DFT results

Task: estimate the OFR2 result for pyrite CoS₂.
Answer: ΔHf -0.49 eV atom⁻¹
As measured, it has a formation enthalpy of -150.9 kJ/mol (cattierite, 298 K).

Task: estimate the GGA-PBE result for Rb₂AgVS₄ in Fddd, orthorhombic.
Answer: atomic volume 29.8 A^3/atom
As measured, it has a volume of 28.16 Å³/atom (diffraction).

Task: estimate the G₀W₀@r2SCAN result for zincochromite (ZnCr₂O₄) (lattice parameters and atomic positions from r2SCAN+U).
Answer: calculated minimum direct band gap 3.94 eV

Task: estimate the HSEsol result for trirutile CoSb₂O₆ (remark: in its own antiferromagnetic order).
Answer: magnetization M 0.00 μB per atom

Q: What does r2SCAN+rVV10 give for rock-salt TiN in Fm-3m?
A: The atomic volume is 9.4 A^3/atom.
In experiments on it, the volume is 9.51 Å³/atom (diffraction).

Task: estimate the revPBE+D3 result for SrMgF₄ in P2₁, monoclinic.
Answer: ΔHf -3.69 eV atom⁻¹

Q: What does vdW-DF2 give for CsCl-type CsI in Pm-3m, cubic?
A: The cell parameter a is 4.692 Å.
Experiment gives it a = 4.562 Å (CsCl structure, x-ray diffraction).

Q: What does PET-MAD (a learned potential that was trained on r2SCAN), at its own relaxed structure and not DFT's give for YB₄ in P4/mbm, tetragonal?
A: The atomic volume is 10.2 A^3/atom.
Experimentally, YB4 (P4/mbm) has a volume of 10.16 Å³/atom (diffraction).

Task: estimate the PET-MAD (a learned potential that was trained on r2SCAN), at its own relaxed structure and not DFT's result for hexagonal Pd₂Si.
Answer: atomic volume 14.1 A^3/atom
In experiments on it, the volume is 13.94 Å³/atom (diffraction).

Q: What does RPBE give for BeAl6O10 in P21/c?
A: The ΔHf is -2.77 eV atom⁻¹.
When BeAl6O10 (phase not stated) is measured, the formation enthalpy is -1342.6 kcal/mol (298 K).

Task: estimate the optB86b-vdW result for Sm₂Ti₂O₅S₂ in I4/mmm, tetragonal.
Answer: cell parameter a 3.817 Å and unit cell dimension c 23.044 Å
In the lab, it shows a = 3.819, c = 22.964 Å (diffraction).

Q: What does HLE17 give for Pd(IO₃)₂ in Pbca, orthorhombic (structure relaxed with r2SCAN+rVV10)?
A: The calculated band gap is 1.28 eV.

Task: estimate the B3LYP result for double perovskite La₂MgTiO₆.
Answer: low-frequency dielectric constant 33.3
When it is measured, the static permittivity is 27.6 (complex perovskite, at microwave frequency).

Task: estimate the MS2 result for cubic Laves phase ZrCo₂.
Answer: magnetization M 0.58 μB per atom

Q: What does r2SCAN meta-GGA give for rock-salt KCl (structure relaxed with r2SCAN+rVV10)?
A: The high-frequency dielectric constant is 2.28.
In the lab, it shows an electronic permittivity of 2.13 (NaCl type).

Task: estimate the HSE06+D3 result for T′-phase Nd₂CuO₄ (remark: 4f levels left out).
Answer: calculated minimum direct band gap 2.80 eV

Q: What does rVV10 give for B2 TiNi in Pm-3m?
A: The magnetization M is 0.00 μB per atom.

Task: estimate the GGA-PBEsol result for UN in Fm-3m, cubic.
Answer: spin moment per U atom 0.90 Bohr magnetons
Experiment gives it an ordered moment of 0.75 μB (NaCl type, for U, extrapolated to 0 K, neutron diffraction).

Q: What does r2SCANh give for perovskite BaZrS₃?
A: The atomic volume is 25.1 A^3/atom.

Q: What does HSE06+D3 give for FeB-type YPt?
A: The atomic volume is 20.9 A^3/atom.

Task: estimate the revPBE+D3 result for hexagonal Pd₂Ge.
Answer: ΔHf -0.60 eV atom⁻¹

Q: What does HSE06 hybrid DFT give for AlB2-type MgB₂?
A: The Debye temp. is 1066 K.
When it is measured, the Debye temperature is 750 K (AlB2 type, calorimetric, specific heat).

Q: What does r2SCAN+D4 give for SrFe12O19 in P63/mmc (remark: with HSE06's ε∞)?
A: The maximum Gamma-point phonon wavenumber with the LO-TO correction is 737 cm-1.

Task: estimate the SCAN result for NaCl-type ThS.
Answer: ΔHf -1.99 eV atom⁻¹
In the lab, it shows a formation enthalpy of -94.5 kcal/mol, or -2.05 eV/atom (single crystal, 298 K).